Calculated properties

## natroxalate (Na2C2O4)
r2SCAN+rVV10 results
V/N: 11 Å³/atom
expt.: volume = 11.71 Å³/atom (140 K, diffraction)

## Ta6Cr3Co3C2 (Imm2, #44), (101) surface plane
DFT-r2SCAN results
remark: on the TaCo side of (101), with the saddle 0.69 eV below the gas
dissociative adsorption barrier of gas-phase NH3 (r2SCAN): 0.00 eV

## MnCo4Sn6 (Cm, #8), (10-1) surface plane
DFT-r2SCAN results
remark: on the Mn side of (10−1), N next to Mn, H to Co
ΔE‡_diss(NH3*, r²SCAN): 1.15 eV
dissociative adsorption barrier of gas-phase NH3 (r2SCAN): 0.16 eV
NH3 dissociation TS energy (r2SCAN): 0.157 eV

## TiSn2O6 (Cmmm, #65)
DFT-r2SCAN results
formation energy from the elements: -2.3 eV atom⁻¹

## Sc2Ni3Ru (P63/mmc, #194)
DFT-r2SCAN results
theoretical density: 7.21 g/cm³
energy relative to the most stable decomposition products: 5 meV per atom
E_coh per atom: 5.18 eV atom⁻¹
DOS at the Fermi level: 1.08 per eV per atom

## Sc2Ta2C3 (C2/m, #12), (101) surface plane
DFT-r2SCAN results
work function Φ: 3.4 eV

## Na3Sn (I4/mmm, #139)
DFT-r2SCAN results
theoretical density: 2.82 g/cm³
energy relative to the most stable decomposition products: 36 meV per atom
E_coh per atom: 1.81 eV atom⁻¹
DOS at the Fermi level: 0.33 per eV per atom

## W3MoSe8 (P-6m2, #187)
G₀W₀@r2SCAN (with r2SCAN's spin-orbit coupling added) results
theoretical lowest direct energy gap at the G0W0 level including spin–orbit interaction: 1.51 eV
theoretical energy of the minimum direct gap above Eg in G₀W₀ with SO coupling: 0.20 eV

## Fe2CoSn3 (Cmmm, #65)
DFT-r2SCAN results
elastic shear modulus: 50 GPa
Young's modulus: 127 GPa

## Ti12Ga3Ge (Pmmm, #47)
DFT-r2SCAN results
incompressibility: 119 GPa

## Mg3Rh5B2 (P4/mbm, #127)
DFT-r2SCAN results
elastic shear modulus: 82 GPa
Young's modulus: 211 GPa

## KBiO2 (C2/c, #15)
HSEsol results
formation energy from the elements: -1.4 eV atom⁻¹

## EuMgPd (Pnma)
r2SCAN+rVV10 results
formation energy from the elements: -0.6 eV atom⁻¹

## CsHf2(AsO4)3 (R-3c, #167)
DFT-r2SCAN results
STH binding energy: 0.887 eV
self-trapped hole level depth: 2.42 eV

## brannerite CdV2O6, (20-1) surface plane
r2SCAN+rVV10 results
γ_surf: 0.9 J/m^2

## orthorhombic RhGe, (011) surface plane
RPBE results
RPBE-calculated oxygen adsorption energy ΔE_O*: 1.35 eV
RPBE-calculated nitrogen adsorption energy ΔE_N*: 1.50 eV
RPBE adsorption energy difference E_ads(N) − E_ads(O): 0.154 eV